Calculated properties

r2SCAN+rVV10 gives a free-standing (011) slab of nonpolar orthorhombic (Pbcn) ZrO₂ with 3 cation layers (indexed with a = 5.0 Å, b = 5.6 Å, c = 5.2 Å, no adsorbates) (remark: this method missed its lab check; the Pbcn crystal isn't quite a minimum; the film left that phase as it relaxed, and what it became depends on the search) a percentage change from bulk in the separation of cation layers 1 and 2 (labelled from the surface inwards, mean of upper and lower faces) of -15.6 %.

r2SCAN+rVV10 predicts that HfCl4 adsorbed on a full inhibitor layer of diethyl sulfide (bound by Et2S → C2H5S* + C2H5*; 2.5 per nm²) on bare Ru(0001) (1.57 nm² cell) (remark: the inhibitors move aside, over an unknown barrier) has a d_min(Cl_molecule–Ru_surface) of 2.48 Å, a d_min(Hf_molecule–Ru_surface) of 2.55 Å, a z-position of the precursor Hf relative to the top heavy atom of the undisturbed layer of -1.9 Å and a net Bader charge of the adsorbed molecule of -0.46 e.

r2SCAN gives RuLuB₂ (Pnma, #62) (lattice parameters b < a < c) a unit-cell parameter a of 5.788 Å, a lattice constant b of 5.236 Å and a unit-cell edge length c of 6.261 Å. In experiments on it, a = 5.809, b = 5.229, c = 6.284 Å (diffraction, on the paper's own axes).

BEEF-vdW on rev-vdW-DF2 geometries predicts that an ordered monolayer of the alcohol C8H18O (R-OH → RO* + ½ H2, R = octyl) on bare Co(0001) surface (3.81 molecules per square nanometre, with 1 in the computational cell) (remark: not checked against measurements) has a monolayer formation energy per molecule from the uncoated substrate and the vapor (negative values favorable) of -1.06 eV and a work function Φ of the uncoated substrate of 5.14 eV.

scalar-relativistic MP2 predicts that a neutral Ti atom interacting with a neutral Fe atom in vacuum (lowest state found, head-on (180° c.m. scattering), c.m. energies) (remark: not checked against measurements; far from CCSD(T), as second order isn't enough) has a classical turning point at 10 eV of 1.153 Å and a classical turning point at 30 eV of 1.049 Å.

harmonic transition-state theory on RPBE//rev-vdW-DF2 predicts that the reaction NH₃* + O* → NH₂* + OH* on Si-terminated TaSi₂(101̄2) (remark: the surface itself rearranges; the barrier may be too low, as DFT didn't follow the whole path) has a log10 of the forward reaction rate per site in s⁻¹ at unit coverages and 200 °C of 6.0, a log10 of the forward reaction rate per site in s⁻¹ at unit coverages and 300 °C of 7.1 and a log10 of the forward reaction rate per site in s⁻¹ at unit coverages and 400 °C of 7.9.

HSE06 predicts that a Fe interstitial in monoclinic HfO₂ (charge +3, spin 3/2, about Ci symmetry, nucleus: O with 4 Hf at 2.16 to 2.28 Å, 2.58 Å from the atom with the most spin, mean of 2 alike) has a ¹⁷O principal hyperfine coupling constant (smallest in magnitude) of -2.97 MHz, a ¹⁷O HFC principal value A_ii (second largest in magnitude) of -3.02 MHz, an oxygen-17 hyperfine interaction tensor eigenvalue farthest from zero of -9.18 MHz and a core correction A_1c to the ¹⁷O Fermi-contact hyperfine coupling of 1.25 MHz.

r2SCAN predicts that a Zn interstitial in Si (M_tot = 0 μ_B at q = +2, M_tot = 1 μ_B at q = +1) (remark: such values missed their lab check) has an emission linewidth at 0 K for electron capture by the +2 charge state of 0.04 eV.

r2SCAN predicts that Cu substituting for Si at the Σ5 (310)[001] symmetric tilt grain boundary in fluorite CoSi₂ (site of lowest segregation energy, one solute atom per 0.89 nm²) has a distance from the Cu solute to the nearest Co atom of 2.37 Å, a distance from the Cu solute to the nearest Si atom of 2.37 Å, a Bader partial charge of the Cu impurity atom of -0.28 e and a V_Voronoi of the Cu solute of 14.7 Å^3.

PBEsol ΔSCF on r2SCAN+rVV10 geometries gives a surface Ni atom (bonded to 4 Si, and to Xe of the adsorbate; 0.1 Å above the adsorbate-free surface's top heavy atom) beside reacted XeF2 (split into Xe (on Ni) and 2 × F (on Si)) on bare (010) surface of NiSi (space group Pnma, b < a and b < c) (areal coverage of 0.89 per square nanometer) (remark: its lab check passed, but had no case like this; the thin slab distorts; the surface is metastable, as it has a lower form; its calibration, in a metal, may not carry over; other products may be lower) a BE(Ni 2p3/2) relative to the Fermi edge with single-line experimental calibration of 852.82 eV.

ωB97X-D3(BJ) predicts that the gas-phase reaction MoCl5 + Si(CH3)(OSiH3)3 → Mo(CH3)Cl4 + SiCl(OSiH3)3 (second reactant: a molecular model of a methyl; surface modeled: a low-k organosilicate) has a Mo-C distance (new bond, first product) of 2.09 Å, a Mayer's bond order for the new molybdenum-carbon bond in the first-listed product of 1.12, a q_Mo (Hirshfeld, product 1) of 0.66 e, a Si–Cl internuclear separation for the new bond in the second-listed product of 2.06 Å, a MBO(Si–Cl) for the new bond in the second product of 1.12 and a Hirshfeld atomic charge of silicon at the reaction centre in the second product of 0.57 e.

optB88-vdW//rev-vdW-DF2 predicts that the reaction Mo((CH3)3CNH)(NH2)* → Mo((CH3)3CNH)(NH)* + H* on Mo/N-terminated β-Mo2N(001) (remark: the same calculation in rev-vdW-DF2 missed its lab check; the program warned about an electronic state) has an activation energy (E_a) relative to the adsorbed reactant state of 1.30 eV.